Computed values

Within r2SCAN+rVV10, Pd$_{3}$RuP$_{5}$ (Cc, #9) is found to have an E$_{form}$ of -0.49 eV/atom.
Within r²SCAN, SrBr$_{2}$ (Pbca, #61) is found to have an elastic shear modulus of 11 GPa and a Young's modulus E of 29 GPa.
Within r2SCAN+U, MnAuF3 (P1) (remark: the magnetic order is undecided) is found to have a max. atomic moment of 4.01 μB, a magnetization of 0.67 T, an unsigned degree of spin polarisation at E$_{F}$ of 26 % and a magnetic energy difference ΔE = E$_{other}$ − E$_{FM}$ (lowest-energy other order) of 0.0 meV per magnetic atom.
Within r²SCAN, CoSrSb$_{2}$S$_{5}$ (Cmcm, #63) is found to have a crystal density of 3.98 g/cm3 and an atomization energy per atom of 3.69 eV/atom.
The (110) face of pyrite CoS$_{2}$ was studied in r2SCAN+rVV10, where its surface energy σ equals 1.17 J m-2.
Within GGA-PBEsol, NbO$_{2}$ (I4/mmm, #139) is found to have a crystal density of 3.63 g/cm3, an energy above the lowest-energy combination of other phases of 200 meV atom⁻¹ and a Fermi-level density of states of 0.18 per eV per atom. When NbO2 (I41/a) is measured, the density is 5.9 g/cm³ (X-ray).
Within AFQMC on the volume (with the RPA's size correction), Al$_{2}$ScYO$_{6}$ (Pmn2$_{1}$, #31) is found to have a V$_{0}$ (AFQMC) of 9.79 Å³/atom, an auxiliary-field quantum Monte Carlo correction to the volume of 0.3 % and a B$_{AFQMC}$ of 220 GPa.
Within r2SCAN+rVV10, BiCuTiO4 (P4mm) is found to have a net magnetization of 0.00 Bohr magnetons per atom.
Within r2SCAN+rVV10, Cu3FeIn2Te6 (P-4m2) is found to have a crystal density of 6.03 g/cm3, an energy above the lowest-energy combination of other phases of 34 meV atom⁻¹ and an atomization energy per atom of 3.35 eV/atom.
Within r²SCAN, rutile CrO$_{2}$ is found to have an atomic volume of 9.4 Å³/atom. Measurements on it find a volume of 9.50 Å³/atom (diffraction).
HgSr (Pm-3m, #221) was studied in r²SCAN, where its crystal density equals 7.67 g/cm3, its energy above the lowest-energy combination of other phases equals -54 meV atom⁻¹, its atomization energy per atom equals 1.71 eV/atom and its Fermi-level density of states equals 0.62 per eV per atom.
CoVWN4 (P-4m2) was studied in r²SCAN, where its E$_{form}$ equals -0.45 eV/atom.
Within r²SCAN, CaSiAs$_{2}$S$_{6}$ (P1, #1) is found to have an E$_{form}$ of -0.78 eV/atom.
PtZnBaTe$_{3}$ (P2$_{1}$/m, #11) was studied in r²SCAN, where its net magnetization equals 0.00 Bohr magnetons per atom.
Within SCAN, B28C3 (P1) is found to have a crystal density of 2.53 g/cm3.
Cu$_{2}$FeHf (P-4m2, #115) was studied in r²SCAN, where its crystal density equals 10.88 g/cm3, its energy above the lowest-energy combination of other phases equals 35 meV atom⁻¹, its atomization energy per atom equals 4.86 eV/atom and its Fermi-level density of states equals 0.49 per eV per atom.
Within r²SCAN, the (118) face of Mn$_{2}$La$_{3}$N$_{6}$ (I4/mmm, #139) is found to have a surface energy σ of 0.98 J m-2.
GaRhMn (P3m1, #156) was studied in r²SCAN, where its B$_{0}$ equals 157 GPa.
Rh$_{2}$BaGe$_{2}$As$_{4}$ (P2$_{1}$/c, #14) was studied in r²SCAN, where its atomic volume equals 22.2 Å³/atom.
The (110) face of Fe$_{2}$Bi$_{4}$O$_{9}$ (C2, #5) was studied in r2SCAN+rVV10 (remark: may be polar), where its surface energy σ equals 0.60 J m-2.
Within r²SCAN, ZrGe$_{2}$N$_{4}$ (R-3m, #166) is found to have a calculated band gap E$_{g}$ of 1.51 eV.
Within r²SCAN, MnZn2 (Fd-3m) is found to have an elastic shear modulus of 73 GPa and a Young's modulus E of 175 GPa.
Within r2SCAN+rVV10, CrAlO$_{4}$F (Pnnm, #58) is found to have an E$_{form}$ of -2.51 eV/atom.
Within r²SCAN, Li7O3 (P4/nmm) is found to have a net magnetization of 0.00 Bohr magnetons per atom.
SeO2 (P42/mbc) was studied in r2SCAN+rVV10, where its atomic volume equals 14.5 Å³/atom. Experimentally, SeO2 (P42/mbc) has a volume of 14.58 Å³/atom (139 K, diffraction).
Within r2SCAN+U, MnSrGeO$_{5}$ (Pnnm, #58) is found to have a net magnetization of 0.00 Bohr magnetons per atom.
Ga5Ge2 (Pnma) was studied in r²SCAN, where its atomic volume equals 24.4 Å³/atom.
Rb$_{5}$CsTe$_{3}$ (Pnma, #62) was studied in HSEsol, where its calculated min. direct gap equals 2.55 eV, its calculated energy gap including spin-orbit interaction equals 2.40 eV, its crystal density equals 3.81 g/cm3 and its energy above the lowest-energy combination of other phases equals 9 meV atom⁻¹.
Within HSE06 fit to orders, MnLi$_{12}$O$_{7}$ (Pnma, #62) (transition: Néel) is found to have a Curie–Weiss temperature Θ$_{CW}$ from a spin-model fit to HSE06 energies of magnetic orders of -749 K.
TiHfCrO$_{7}$ (P-1, #2) was studied in r2SCAN+rVV10, where its E$_{form}$ equals -2.85 eV/atom.
Zn2Ti3O8 (P21) was studied in DD-RSH-CAM with spin-orbit coupling, where its calculated band gap E$_{g}$ equals 7.33 eV.
OsCrSr$_{2}$O$_{6}$ (P2$_{1}$/m, #11) was studied in r2SCAN+U, where its net magnetization μ_0M due to spin canting equals 1.0 mT.